First-principles data

Compound, Space group, Functional, Result, lab value
As6 Ca5 Sn2, C2/m, HSE06, calculated minimum direct energy gap 1.54 eV; calculated electronic band gap Eg with SOC included 1.26 eV, -
Al1 Br7 Se1, Pc, r²SCAN+rVV10, calculated minimum direct energy gap 2.45 eV, -
Ge3 Hf1 Mg1 O9, R-3, r²SCANh, calculated minimum direct energy gap 5.97 eV; calculated density 6.68 g/cm^3; energy relative to competing phases 28 meV per atom, -
Cu2Ga2GeSiS8, C2, HSE06, calculated minimum direct energy gap 3.14 eV; calculated electronic band gap Eg with SOC included 3.13 eV; calculated density 3.59 g/cm^3; energy relative to competing phases 17 meV per atom, -
weberite-type La3NbO7, Pnma, HSE06, calculated minimum direct energy gap 4.48 eV, -
Ba4 N4 Ti1, P-1, r²SCANh, calculated minimum direct energy gap 1.96 eV; calculated density 5.69 g/cm^3, -
zirconium tungstate, P21/m, HSE06, calculated minimum direct energy gap 3.85 eV, ZrW2O8 (P213): band gap = 4.0 eV
Al1 Ca1 Li1 Mg2 N4 Sr1, P21/m, HSE06, calculated minimum direct energy gap 3.54 eV, -